DFT results

- InGa3P3Sb (P3m1): HSE06 ΔEf -0.3 eV per atom
- TiSnS3Se (Pm): MS0 density of states within about 0.2 eV of the Fermi energy 0.126 states/eV per atom
- ordered Si1.5Ge0.5C3 (Cm), under biaxial strain of -0.75% in the (100) plane: HSE06 lattice constant a 15.66 angstrom, b lattice parameter 3.005 angstrom, unit-cell edge length c 4.377 angstrom, density 3.843 g cm⁻³, mean nearest-neighbor separation 1.726 angstrom, shortest C–neighbor distance in the first coordination shell 1.608 angstrom
- Ir2AuZn3 (P4/mmm): optB88-vdW density of states within about 0.2 eV of the Fermi energy 0.269 states/eV per atom
- YCuS2 (P3m1): PBEsol Debye temperature from elastic constants 352.5 K
- Mo2Cu3Ag3 (Amm2): AM05 density of states within about 0.2 eV of the Fermi energy 0.867 states/eV per atom
- Pb5Se4Te (R-3m), -2% biaxial strain in the (0001) plane: r2SCAN frequency of the lowest Γ-point optical mode (negative values denote imaginary frequencies) 17.56 cm-1
- Y2PdAuAl4 (Amm2): LAK density of states within about 0.2 eV of the Fermi energy 0.234 states/eV per atom
- Cs2NaLi3F6 (C2): r2SCAN+D3(BJ)-ATM V/N 14 Å³ per atom
- SrAlO3 (Pm-3m), under +1.5% shear between [110] and [001]: OFR2 density of states within about 0.2 eV of the Fermi energy 0.748 states/eV per atom, total energy per atom referenced to zero strain 0.543 meV/atom, shear stress 1.102 GPa
- Hf2SnS4Se2 (Cm): r2SCAN+D3(BJ) density 5.873 g cm⁻³, mean nearest-neighbor separation 2.558 angstrom, lattice constant a 6.416 angstrom, b lattice parameter 11.05 angstrom, unit-cell edge length c 6.074 angstrom, cell angle beta (conventional cell) 90.33 degrees
- Cs2SrF4 (I4/mmm), under biaxial strain of +0.5% in the (001) plane: PBEsol total energy per atom referenced to zero strain 0.254 meV/atom, average in-plane stress (σxx + σyy)/2 (tensile > 0) 0.343 GPa
- Pb3Sn2S4Se (R3m), under biaxial strain of +1.6% in the (0001) plane: optB88-vdW V/N 27 Å³ per atom
- Ba2SrZr3O9 (P3m1), lattice fixed to that of Ba2SrTi3O9: DSH theoretical energy band gap 6.3 eV
- alpha-tin monosulfide (Pnma), under biaxial strain of -1.5% in the (001) plane: MS1 (remark: doubtful: the cell may not be fully relaxed) total energy per atom referenced to zero strain -0.453 meV/atom, average in-plane stress (σxx + σyy)/2 (tensile > 0) -0.160 GPa
- Pb3Zn2Se5 (R3m), on the lattice of Pb3Zn2S5: r2SCAN+rVV10 frequency of the lowest Γ-point optical mode (negative values denote imaginary frequencies) 12.37 cm-1
- CoMgSb (F-43m): PBEsol frequency of the lowest Γ-point optical mode (negative values denote imaginary frequencies) 192.4 cm-1, e-ph coupling constant 0.317, conduction-electron mean free path at room temperature 7.671 nm
- Ca2BiSb2 (Immm), under biaxial strain of +2.4% in the (100) plane: HSE06 density of states within about 0.2 eV of the Fermi energy 0.347 states/eV per atom, total energy per atom referenced to zero strain 6.678 meV/atom, average in-plane stress (σxx + σyy)/2 (tensile > 0) 1.267 GPa
- BaAg5 (F-43m): r2SCAN ΔEf -0.1 eV per atom
- Fr2Na6Te3Se (Fmm2): PBEsol (remark: without LO-TO splitting) maximum zone-center phonon frequency (no LO-TO splitting) 196 cm-1
- Al3InN2PAs (Pmm2): r2SCAN+rVV10 density of states within about 0.4 eV of the Fermi energy 0.112 states/eV per atom
- barium metaplumbate (BaPbO3) (R-3): HSE06 theoretical energy band gap 2.7 eV
- BaHgF4 (P4/mmm): r2SCAN+D3(BJ) (remark: doubtful) directionally averaged hole effective mass (harmonic mean) 2.112 m₀
- YIrSi3 (I4mm): HSE06 theoretical energy band gap 0.0 eV
- BaAgAl6 (P4/mmm): r2SCAN basal-plane resistivity due to electron-phonon scattering at room temperature 15.91 μΩ-cm, phonon-limited resistivity along the c axis at room temperature 42.75 μΩ-cm, e-ph coupling constant 0.363, conduction-electron mean free path at room temperature 11.10 nm
- YZrF6 (Fm-3m), [110] axis strained uniaxially by +0.5%: r2SCAN (remark: without LO-TO splitting) maximum zone-center phonon frequency (no LO-TO splitting) 530 cm-1
- seifertite (silica): r2SCAN (remark: without LO-TO splitting) maximum zone-center phonon frequency (no LO-TO splitting) 933 cm-1; vs measured: SiO2 (rutile (stishovite), P42/mnm): highest zone-centre phonon 967 cm⁻¹ (Raman scattering)
- MgSe (P42/mnm): r2SCAN (remark: without LO-TO splitting) maximum zone-center phonon frequency (no LO-TO splitting) 316 cm-1
- MgIn2ZrN4 (I-42m): PBE0 V/N 15 Å³ per atom
- ordered Ba0.5Sr0.5Si2 (Immm): PBEsol frequency of the lowest Γ-point optical mode (negative values denote imaginary frequencies) 52.32 cm-1
- CaPbTe2 (P4/mmm): LDA ΔEf -1.1 eV per atom
- BaPtSbGe2 (Fmm2): r2SCAN lattice constant a 6.725 angstrom, b lattice parameter 6.734 angstrom, unit-cell edge length c 10.46 angstrom, density 8.403 g cm⁻³, mean nearest-neighbor separation 2.774 angstrom, Sb–neighbour distance averaged over the 5 closest atoms 2.842 angstrom